compound  symmetry  system  measured  functional  remark  result
Co36O37  P3m1  -  -  r2SCAN+U  -  magnetic moment 1.45 μ_B/atom
rhombohedral ordered Hg0.5Zn0.5Se  R3m  (11-20) surface plane  -  RPBE  -  RPBE-calculated hydrogen adsorption energy ΔE_H* 0.842 eV; adsorption energy of CO calculated with the RPBE functional -0.04 eV; H adsorption energy minus CO adsorption energy (RPBE) 0.88 eV
TmAgW2O8  P2/c  -  -  DFT (r2SCAN)  -  volumetric mass density 8.58 g/cc; decomposition energy ΔEd (compound minus competing phases) 23 meV/atom
hexagonal CsSc(SeO3)2  P63  -  CsSc(SeO3)2 (Pnma): volume 17.12 Å³/atom (298 K, diffraction)  r2SCAN+rVV10  -  V/N 16.9 A^3/atom
Heusler Co2MnSb  Fm-3m  -  -  DFT (r2SCAN)  -  shear modulus 89 GPa; elastic modulus 231 GPa
hexagonal Sc5Si3  P63/mcm  -  density 3.3 g/cm³ (Mn5Si3 type)  DFT (r2SCAN)  -  volumetric mass density 3.27 g/cc; decomposition energy ΔEd (compound minus competing phases) -89 meV/atom; cohesive energy 5.07 eV per atom; density of states at the Fermi level 0.60 per eV per atom
orthorhombic Mg2GeS4  Pnma  Zn atom occupying a Ge lattice site (Zn_Ge)  -  the study of a defect (r2SCAN, against HSE06's band edges, with one trapped carrier's self-interaction removed)  -  energy of formation of the defect with the Fermi energy at the gap centre, in the growth limit that favours it 1.54 eV; defect formation energy at mid-gap on the lowest-energy site under the most favorable growth conditions 1.54 eV
orthorhombic HfZrN  Pmn21  (0 1 1) surface plane  -  DFT (r2SCAN)  on the Zr side of (011), O next to Zr, H to Hf and Zr  r2SCAN dissociative adsorption energy of H2O (adjacent fragments) -3.64 eV
trigonal InGeSe3  P-31m  carriers: holes  -  hybrid DFT (HSE06)  -  hole mass mh along the lowest-mass direction with the HSE06 hybrid functional 0.30 mₑ; largest principal hole effective mass (HSE06) 1.59 mₑ; assured hole density-of-states effective mass (HSE06) 1.80 mₑ; valence band complexity factor Nv*K* from HSE06 4.6; assured hole complexity factor calculated with the HSE06 hybrid functional 4.6; HSE06 minimum direct VB1–VB2 splitting near the VBM 0.20 eV
tetragonal NiRh3  I4/mmm  -  -  DFT (PBEsol)  -  V/N 12.8 A^3/atom
Sr3La(CN2)2F5  P1  (10-1) surface  -  r2SCAN+rVV10  -  surface energy 0.61 J/m2
monoclinic Sr2GeS4  P21/m  (1 0 -1) surface plane  -  DFT (r2SCAN)  -  surface energy 0.32 J/m2
Cu9SbAs2S12  I-42m  -  -  hybrid DFT (HSE06)  -  bandgap calculated with spin–orbit coupling (SOC) 1.08 eV; volumetric mass density 4.50 g/cc; decomposition energy ΔEd (compound minus competing phases) 4 meV/atom
Sc4Sb3  I-43d  -  -  r2SCAN+rVV10  -  ΔEf -1.04 eV per atom
monoclinic YSiSe3  P21/c  (1 0 0) surface plane  -  r2SCAN+rVV10  -  surface energy 0.46 J/m2
tetragonal ordered Cd0.2Zn0.8Se  I-4m2  -  -  r2SCAN+rVV10  -  ΔEf -0.80 eV per atom
monoclinic Ca2VWO6  P21/c  -  -  DFT (r2SCAN)  -  K0 167 GPa
tetragonal Be8HgCd7Si16As32  I-4  (1 1 0) surface plane  -  DFT (r2SCAN)  -  surface energy 0.74 J/m2
orthorhombic LiAu2Si  Pnma  -  -  DFT (r2SCAN)  -  magnetic moment 0.00 μ_B/atom
monoclinic Pb23Sn8NbTe32  Cm  -  -  r2SCAN+rVV10  -  volumetric mass density 7.68 g/cc; decomposition energy ΔEd (compound minus competing phases) 31 meV/atom; cohesive energy 3.32 eV per atom; density of states at the Fermi level 0.00 per eV per atom
orthorhombic Mg2HgS3  Fdd2  -  -  DFT (r2SCAN)  -  K0 59 GPa
monoclinic Tb6AuSb5  C2/m  -  -  hybrid DFT (HSE06)  4f levels left out  computed E_gap 0.00 eV
hexagonal BaAg3Te3  P63/m  elements: Ag and Ba  -  DFT (r2SCAN)  -  lowest Ag–Ba antisite pair formation energy 0.74 eV
2H-SiC  -  N atom occupying a C lattice site (N_C)  -  a hydrogen-like model (on r2SCAN's band mass)  a hydrogen-like estimate  donor ionisation energy EC − ED calculated with HSE06 0.05 eV; deepest defect energy level above the VBM or below the CBM, whichever is closer (DFT-HSE06) 0.05 eV